{"formula": "CoRu3AgCd3", "sg": "P4mm", "xc": "PET-OMat-S (machine-learned potential)", "wavenumber of the lowest-lying optical phonon at the Brillouin zone centre (negative if imaginary) [cm-1]": 71.43}
{"formula": "calcium titanium tin oxide Ca2TiSnO6", "sg": "Pmm2, orthorhombic", "xc": "PET-OMAD-S (machine-learned potential)", "atomic volume [A^3/atom]": 12.5}
{"formula": "B2 CdAu", "case": "+0.8% equibiaxial strain in (001)", "xc": "DFT (PBEsol)", "wavenumber of the lowest-lying optical phonon at the Brillouin zone centre (negative if imaginary) [cm-1]": 120.7}
{"formula": "gallium aluminum phosphide GaAlP2", "sg": "P-4m2, tetragonal", "xc": "rSCAN", "atomic volume [A^3/atom]": 20.5}
{"formula": "Sn2Si3Ge5", "sg": "I-4m2, tetragonal", "xc": "DFT (PBEsol)", "atomic volume [A^3/atom]": 23.9}
{"formula": "K2HF", "sg": "P4/mmm, tetragonal", "case": "+2% equibiaxial strain in (110)", "xc": "DFT (PBEsol)", "atomic volume [A^3/atom]": 20.5}
{"formula": "lead tin oxide PbSnO2", "sg": "P4/nmm, tetragonal", "case": "+1.6% equibiaxial strain in (001)", "xc": "PET-OMAD-S+D3(BJ) (machine-learned potential)", "energy relative to the unstrained structure [meV/atom]": 4.106, "average of the two in-plane principal stresses (tension taken as positive) [GPa]": 2.286}
{"formula": "strontium telluride SrTe2", "sg": "I4/mcm, tetragonal", "xc": "WC", "C44 [GPa]": 21.32, "Poisson's ratio (Hill)": 0.278, "polycrystalline P-wave velocity [km s⁻¹]": 3.405, "transverse wave speed c_T in a polycrystalline solid [km s⁻¹]": 1.887, "Debye characteristic temperature from elastic data [K]": 193.7}
{"formula": "aluminum lead bismuth oxide AlPb2BiO6", "sg": "Fm-3m, cubic", "xc": "DFT (PBE)", "atomic volume [A^3/atom]": 13.2}
{"formula": "vanadium tungsten nitride VWN2", "sg": "Imm2, orthorhombic", "case": "+0.8% uniaxial strain parallel to [001]", "xc": "DFT (PBE)", "atomic volume [A^3/atom]": 9.6}
{"formula": "SnMg2GeO6", "sg": "R3, rhombohedral", "case": "+1% equibiaxial strain in (11-20)", "xc": "DFT (PBE)", "energy relative to the unstrained structure [meV/atom]": 1.830, "average of the two in-plane principal stresses (tension taken as positive) [GPa]": 3.001}
{"formula": "niobium tantalum carbide NbTaC2", "sg": "R-3m, rhombohedral", "xc": "DFT (PBE)", "remark": "doubtful: it includes the strain energy of another functional's geometry", "ΔH_f [eV per atom]": -0.65}
{"formula": "Zn2Mg6Te7Se", "sg": "Imm2, orthorhombic", "case": "-0.75% equibiaxial strain in (001)", "xc": "DFT (PBEsol)", "calculated E_g^dir [eV]": 0.467}
{"formula": "KCa4AsO3", "sg": "P-6m2", "xc": "DFT (PBE)", "m_h* (harmonic average over directions) [m₀]": 2.184}
{"formula": "tantalum molybdenum nitride Ta2MoN3", "sg": "P-6m2, hexagonal", "xc": "SevenNet-l3i5 (machine-learned potential)", "remark": "without LO-TO splitting", "ω_max(Γ) [cm-1]": 631}
{"formula": "tantalum niobium molybdenum carbide Ta2NbMoC2", "sg": "P3m1, trigonal", "xc": "PET-OMAD-S (machine-learned potential)", "C44 [GPa]": 64.95, "Poisson's ratio (Hill)": 0.318, "polycrystalline P-wave velocity [km s⁻¹]": 5.478, "transverse wave speed c_T in a polycrystalline solid [km s⁻¹]": 2.828, "Debye characteristic temperature from elastic data [K]": 398.0}
{"formula": "hexagonal GaTe", "sg": "P63/mmc, hexagonal", "xc": "DFT-LDA", "atomic volume [A^3/atom]": 28.9, "expt.": "GaTe (C2/m): volume = 29.94 Å³/atom (diffraction)"}
{"formula": "molybdenum sulfide MoS2", "case": "atomically thin sheet, uniaxial strain of +1.6% in the sheet plane, transverse to the shortest primitive vector, no Poisson relaxation", "xc": "DFT (PBE)", "electron affinity (EA) [eV]": 4.43}
{"formula": "indium aluminum arsenide In6AlAs7", "sg": "I-4m2, tetragonal", "xc": "SevenNet-0 (machine-learned potential)", "Hill-averaged shear modulus G_H [GPa]": 18.38, "polycrystalline Young's modulus (Hill) [GPa]": 48.45, "C11 [GPa]": 72.75, "C12 [GPa]": 28.20, "C13 [GPa]": 33.55, "C33 [GPa]": 62.56}
{"formula": "zirconium titanium oxide ZrTiO4", "sg": "P21/m, monoclinic", "xc": "DFT (PBEsol)", "atomic volume [A^3/atom]": 10.7}
{"formula": "MnP-type PtGe", "sg": "Pnma", "case": "+1% biaxial strain in the (001) plane", "xc": "r2SCAN+rVV10", "calculated E_gap [eV]": 0.00, "expt.": "unstrained PtGe (B31, Pnma): band gap = 0 eV (a metal, no gap)"}
{"formula": "potassium aluminum zirconium oxide KAlZr2O6", "sg": "Amm2, orthorhombic", "case": "Amm2 symmetry before relaxation", "xc": "DFT (r2SCAN)", "lattice parameter a [Å]": 7.306, "length of lattice vector b [Å]": 5.697, "unit-cell edge length c [Å]": 8.642, "mass per unit volume [g/cm3]": 3.181, "mean nearest-neighbor separation [Å]": 1.962, "min. NN distance for Al [Å]": 1.807}
{"formula": "AsPS4", "sg": "I-4, tetragonal", "xc": "PET-OMAD-S (machine-learned potential)", "atomic volume [A^3/atom]": 23.2}
{"formula": "niobium chromium nitride NbCrN2", "sg": "Pmm2, orthorhombic", "case": "+2.4% uniaxial strain parallel to [001]", "xc": "WC", "atomic volume [A^3/atom]": 9.5}
{"formula": "HfZrTiSe6", "case": "sheet", "xc": "RPBE", "ionization energy [eV]": 5.29}
{"formula": "magnesium zinc oxide Mg3Zn5O8", "sg": "Pm, monoclinic", "case": "ordered Pm structure with 54% unlike-atom pairs", "xc": "HSE06@PBE", "calculated E_gap [eV]": 3.47}
{"formula": "lithium vanadium selenide Li2VSe2", "sg": "P-4m2, tetragonal", "xc": "r2SCAN+rVV10", "net magnetization [Bohr magnetons per atom]": 0.60}
{"formula": "LiTaO3", "sg": "P21/c", "xc": "PET-MAD-S 1.6 (machine-learned potential)", "remark": "without LO-TO splitting", "ω_max(Γ) [cm-1]": 901}
{"formula": "WSSe", "case": "atomically thin sheet, uniaxial strain of +3% in the sheet plane, transverse to the shortest primitive vector, no Poisson relaxation", "xc": "DFT (PBEsol)", "electron affinity (EA) [eV]": 3.89}
{"formula": "yttrium silicide YSi", "sg": "Fm-3m, cubic", "xc": "DFT (r2SCAN)", "remark": "doubtful: it includes the strain energy of another functional's geometry", "ΔH_f [eV per atom]": -0.52, "expt.": "YSi (Cmcm): formation enthalpy = -135 kJ/mol (298 K)"}
{"formula": "yttrium scandium indium nitride YSc2InN4", "sg": "R-3m, rhombohedral", "xc": "DFT (r2SCAN)", "m_h* (harmonic average over directions) [m₀]": 0.421}
{"formula": "aluminum chloride AlCl3", "sg": "C2/m, monoclinic", "case": "+2.4% equibiaxial strain in (001)", "xc": "HSE06@PBE", "calculated E_g^dir [eV]": 6.586}